Simulation summary

* Sc₂SeTe₂ (space group R3m, No. 160), +1.2% biaxial strain parallel to (0001): rev-vdW-DF2 hole effective mass (harmonic mean over directions) 0.272 m_0, E_strained − E_unstrained 2.158 meV/atom, average in-plane stress (tensile positive) 1.087 GPa
* tetragonal BaCu₂S₂: DFT-PBEsol (remark: without LO-TO splitting) highest phonon wavenumber at q = 0 (without LO–TO splitting) 298 1/cm
* lithium arsenate (Li₃AsO₄) (space group P-43n, No. 218), +3% biaxial strain parallel to (001), zero out-of-plane strain: DFT-PBEsol strong-absorption onset (α = 10 μm⁻¹) 4.618 eV, reflectivity at 589 nm 8.766 %, refractive index at 589 nm 1.841, extinction coefficient κ (λ = 589 nm) 0.000, refractive index at 193 nm 1.871, extinction coefficient κ (λ = 193 nm) 0.790
* AlW₅ (space group C2/m, No. 12): r2SCAN+D3(BJ)+SOC near-Fermi-level density of states (DOS, window half-width ≈ 0.2 eV) 0.546 states/eV per atom
* dicobalt boride (Co₂B) (space group P6₃/mmc, No. 194), in the Pt₂B lattice: DFT-HSE06 near-Fermi-level density of states (DOS, window half-width ≈ 0.2 eV) 0.342 states/eV per atom, spin polarisation in the vicinity of the Fermi level -19.30 %, largest local magnetic moment (spin contribution) 2.046 μB [experiment: unstrained Co2B (tetragonal CuAl2-type, I4/mcm): ordered moment 0.8 μB (for Co)]
* Ba₃Sr₃Pb₂SiGe₃ (space group C2, No. 5): DFT-r2SCAN density ρ 5.485 g/cc, mean nearest-neighbour (NN) spacing 3.057 Å, lattice parameter along the a axis 10.15 Å, b-axis lattice constant 12.11 Å, unit cell dimension c 6.709 Å, β (conventional cell) 101.3 degrees
* MoCr₇ (space group I4/mmm, No. 139), under an applied pressure of 6 GPa: DFT (LDA) average volume per atom 11.2 Å³/atom
* Li2SiSe3 (space group Cmc21): PET-OMAD-S (machine-learned potential) minimum optical phonon frequency ω_min at the Γ point (imaginary modes negative) 47.76 1/cm